monoclinic ordered Cd0.5Hg0.5Se in No. 8 by r2SCAN -> V/N 29.2 Å^3/atom
CdF2 in P42/mnm, +2.4% biaxial strain in the (001) plane by PBEsol -> total energy per atom referenced to zero strain 4.149 meV per atom, avg. in-plane stress (+ = tension) 2.097 GPa
Cd4SSe2Te in P3m1, +1% biaxial strain in the (0001) plane, other dimensions held by HSE06 -> computed band gap 0.63 eV
tetragonal Cu2NF in No. 115, P = 15 GPa by revPBE+D3 -> V/N 10.4 Å^3/atom
GeSb2Te4, sheet, -1% uniaxial strain along a shortest lattice vector by GLLB-SC -> computed minimum direct band gap 1.417 eV
rock salt AgBr in No. 225, P = 6 GPa by GW (G0W0@PBE) -> computed band gap 1.76 eV; vs measured: AgBr (Fm-3m) at ambient pressure: band gap 2.68 eV (0 K, indirect)
orthorhombic Nb2TaC3 in No. 71, (001) in-plane biaxial strain of +2% by PET-OMAD-S (machine-learned potential) -> V/N 11.3 Å^3/atom
cubic SnNF in No. 216 by PBEsol -> volumetric mass density 7.053 g/cm3, a 5.228 Å, average Sn-site bond length (8 nearest neighbors) 2.264 Å
monoclinic ordered W0.5Mo0.5S2 in No. 8, (100) in-plane biaxial strain of -3.6% by PET-OMAD-S+D3(BJ) (machine-learned potential) -> total energy per atom referenced to zero strain 45.73 meV per atom, avg. in-plane stress (+ = tension) -13.13 GPa
rhombohedral TiSi4C5 in No. 160 by GFN1-xTB (tight binding) -> V/N 11.3 Å^3/atom
orthorhombic NiK2As2 in No. 63, (100) in-plane biaxial strain of -2.4% by LDA -> a 6.558 Å, b-axis length 13.20 Å, c-axis length 5.479 Å, volumetric mass density 4.015 g/cm3, avg. NN distance r_NN 2.665 Å, minimum distance from K to its nearest neighbors 3.072 Å; vs measured: NiK2As2 (Cmcm): a = 6.606, b = 13.867, c = 5.745 Å (diffraction, on the paper's own axes)
trigonal ordered Mg0.5Zn0.5Te in No. 156, (0001) in-plane biaxial strain of -1.6% by CHGNet 0.3.0 (machine-learned potential) -> total energy per atom referenced to zero strain 2.087 meV per atom, avg. in-plane stress (+ = tension) -0.651 GPa
rock-salt ScN in Fm-3m, +1% biaxial strain in the (001) plane by SevenNet-l3i5 (machine-learned potential) -> wavenumber of the lowest-lying optical phonon at the Brillouin zone centre (negative if imaginary) 286.3 1/cm
tetragonal ordered Cd0.5Zn0.5S in No. 115, P = 4.5 GPa by r2SCAN (remark: without LO-TO splitting) -> maximum zone-center phonon frequency (no LO-TO splitting) 333 1/cm
cubic In in No. 229 by PBE -> V/N 27.5 Å^3/atom; vs measured: In (I4/mmm): volume 26.02 Å³/atom (diffraction)
tetragonal SnZrBa6O2 in No. 123 by LDA -> electronic density of states near the Fermi level (within about 0.2 eV) 1.149 states/eV per atom